We ran TM on RhCuAl6 in Fm-3m and found that its calculated electronic band gap is 0.0 eV.
When Hg$_{5}$Zn$_{2}$Te$_{7}$ in I$\bar{4}$m2, tetragonal is calculated with rev-vdW-DF2, the formation energy is -0.3 eV/atom.
We ran r2SCAN+D3(BJ) on Cu$_{2}$TeI$_{6}$ in R$\bar{3}$, rhombohedral (remark: without LO-TO splitting) and found that its ω$_{max}$(Γ) is 185 cm⁻¹.
When ZnZrBi in P4/nmm, tetragonal is calculated with DFT (r2SCAN), the lattice constant a is 4.395 angstrom, the lattice parameter c is 7.066 angstrom, the density ρ is 8.894 g/cc, the mean nearest-neighbour distance is 2.892 angstrom and the mean nearest-neighbour (NN) distance of zinc for a coordination number of 9 is 3.016 angstrom.
When ordered Zn$_{0.5}$Hg$_{0.5}$Te in P3m1, trigonal ((11$\bar{2}$0) in-plane biaxial strain of -1.5%) is calculated with r2SCAN+SOC, the mean atomic volume is 31 A^3/atom.
When Ba$_{3}$CaTa$_{2}$O$_{9}$ in P$\bar{3}$m1, trigonal (strained +1.5% in shear between [1$\bar{1}$00] and [11$\bar{2}$0]) is calculated with DSH, the calculated minimum direct band gap is 6.304 eV.
When BaCuSn in P$\bar{6}$m2, hexagonal is calculated with DFT-LDA, the formation energy is -0.4 eV/atom.
We ran rev-vdW-DF2 on Ta$_{5}$W in Cmmm, orthorhombic and found that its N(E) within ~0.2 eV of E$_{F}$ is 1.120 states/eV per atom.
We ran SevenNet-l3i5 (machine-learned potential) on Li$_{2}$CuSbS$_{4}$ in I$\bar{4}$, tetragonal and found that its K$_{0}$ is 33 GPa.
When IrCuSn$_{4}$ in P4/mmm, tetragonal is calculated with MS-B86bl, the mean atomic volume is 22 A^3/atom.
When SrGaSn3 in I4mm is calculated with SOGGA11, the calculated electronic band gap is 0.0 eV.
When Ta2W2Al in I4/mmm is calculated with DFT (r2SCAN), the mean atomic volume is 17 A^3/atom.
When MoSe$_{3}$ in P6$_{3}$22, hexagonal is calculated with PET-MAD-S 1.6 (machine-learned potential), the mean atomic volume is 22 A^3/atom.
We ran DFT (r2SCAN) on B2 PdAl (strained +3.38% in shear between [110] and [001]) (remark: without LO-TO splitting) and found that its ω$_{max}$(Γ) is 260 cm⁻¹.
We ran mBJ on SrSbBiO$_{6}$ in P312, trigonal (+3% axial strain along [11$\bar{2}$0] at fixed cross-section) and found that its calculated electronic band gap is 2.9 eV.
When MgNiO$_{2}$ in I4$_{1}$/amd, tetragonal ((001) in-plane biaxial strain of +1%) is calculated with DFT (r2SCAN) (remark: not the ground state), the largest atomic spin magnetic moment is 1.688 μ_B, the strain energy E$_{s}$ is 2.140 meV/atom and the average in-plane stress (tensile positive) is 3.637 GPa.
When HfV$_{2}$S$_{2}$Se$_{3}$Te in Cm, monoclinic is calculated with r2SCAN+D3(BJ), the N(E) within ~0.4 eV of E$_{F}$ is 0.384 states/eV per atom, the spin polarization ratio near the Fermi energy is 41.87 %, the largest atomic spin magnetic moment is 1.335 μ_B and the formation energy referenced to the Cm phases of Hf$_{3}$S$_{2}$Se$_{3}$Te and V$_{3}$S$_{2}$Se$_{3}$Te is 35.02 meV/atom.
We ran LDA (VWN) on SrMgAuSiGe in C2221 and found that its N(E) within ~0.4 eV of E$_{F}$ is 0.244 states/eV per atom.
When K$_{2}$TeS$_{2}$ in Cmc2$_{1}$, orthorhombic (at the lattice parameters of Rb$_{2}$TeS$_{2}$) is calculated with HISS (remark: without LO-TO splitting), the ω$_{max}$(Γ) is 371 cm⁻¹.
We ran optPBE-vdW on Sr$_{4}$OSe$_{3}$ in R$\bar{3}$m, rhombohedral (remark: without LO-TO splitting) and found that its ω$_{max}$(Γ) is 297 cm⁻¹.
When MnNi5 in P-6m2 is calculated with DFT-LDA, the formation energy is 0.0 eV/atom.
We ran rVV10 on Hf$_{3}$Se$_{4}$Te$_{2}$ in P$\bar{3}$m1, trigonal and found that its K$_{0}$ is 32 GPa.
We ran DFT (PBEsol) on ZrNi$_{5}$ in Cmmm, orthorhombic (remark: without LO-TO splitting) and found that its ω$_{max}$(Γ) is 266 cm⁻¹.
Experiment gives RuAl2 (Fddd) a band gap of 0.3 eV (polycrystal, 95% dense, Arrhenius fit of resistivity above 500 K). When RuAl$_{2}$ in I4/mmm, tetragonal is calculated with optPBE-vdW, the calculated electronic band gap is 0.0 eV.